Calculated properties

C6 Si5 V1 (space group P-4m2, No. 115) was studied in GFN1-xTB (tight binding), where its V/N equals 11.2 Å^3/atom.
Cl3 Cs1 Cu2 (space group Cmcm, No. 63) was studied in HSEsol, where its calculated lowest direct band-gap energy E_dir equals 3.581 eV. Experimentally, Cl3 Cs1 Cu2 (Cmcm) has an optical gap of 4.33 eV (film, 90 K, optical absorption).
Al1 N1 (+1% [11-20] uniaxial strain) was studied in PET-MAD-S 1.6 (machine-learned potential) (remark: without LO-TO splitting), where its highest optical phonon frequency at Γ equals 731 cm-1. When Al1 N1 (F-43m) is measured, the highest zone-centre phonon is 646 cm⁻¹ (film, infrared spectroscopic ellipsometry).
Within rSCAN, SnSi3 (space group P3m1) (on the lattice of GeSi3) is found to have a calculated E_gap of 0.00 eV.
chalcopyrite CuAlTe2 was studied in PBE+D3(BJ), where its formation energy per atom equals -0.25 eV per atom.
Within DFT (PBE), Cd1 O6 Sn2 Zn1 (space group R3, No. 146) (biaxially strained by -0.8% in the (0001) plane) is found to have a calculated E_gap of 1.16 eV.
As2 Ga5 P2 Sb1 (space group Cm, No. 8) (biaxially strained by -3% in the (001) plane) was studied in PBEsol+D3(BJ), where its electron effective mass equals 0.15 m0.
Ag1 Au3 O2 (space group R-3m, No. 166) was studied in DFT (PBEsol), where its ρ_calc equals 11.75 g/cm³, its mean NN distance equals 2.065 Å, its length of lattice vector a equals 6.002 Å, its length of lattice vector c equals 9.933 Å and its Au-site bond length averaged over the 2 nearest neighbours equals 2.026 Å.
In4 N5 Y1 (space group I4/m, No. 87) (biaxially strained by -1.5% in the (001) plane) was studied in mBJ, where its calculated E_gap equals 1.63 eV.
Te-I (+0.5% [1-100] uniaxial strain) was studied in optB86b-vdW, where its V/N equals 33.4 Å^3/atom. In the lab, unstrained Te (P3121) shows a volume of 34.00 Å³/atom (diffraction).
Ni2 Pt1 Si6 (space group P-3m1, No. 164) was studied in r2SCAN meta-GGA, where its N(E) within ~0.2 eV of EF equals 0.277 states/eV per atom.
Within rev-vdW-DF2, Se4 Sn1 W1 (space group P2/m, No. 10) is found to have a ρ_calc of 7.139 g/cm³, a mean NN distance of 2.581 Å, a length of lattice vector a of 5.804 Å, a b of 3.585 Å, a length of lattice vector c of 6.923 Å and a ∠(a, c) of the conventional cell of 93.08 °.
Within revPBE, delafossite CuInO2 (space group R-3m, No. 166) (biaxially strained by -2% in the (0001) plane) is found to have a V/N of 14.4 Å^3/atom. In experiments on unstrained CuInO2 (R-3m), the volume is 13.60 Å³/atom (diffraction).
As1 F6 Li1 (space group R-3, No. 148) (applied [11-20]–[1-100] shear of +3.38%) was studied in HSE06 hybrid DFT, where its calculated lowest direct band-gap energy E_dir equals 7.552 eV.
KBiHf2O6 (space group Amm2) (-1.5% biaxial strain in the (100) plane) was studied in PET-OMat-S (machine-learned potential), where its V/N equals 14.1 Å^3/atom.
Ga1 In1 P1 Sb1 (space group Pmm2, No. 25) was studied in SevenNet-0 (machine-learned potential), where its V/N equals 28.0 Å^3/atom.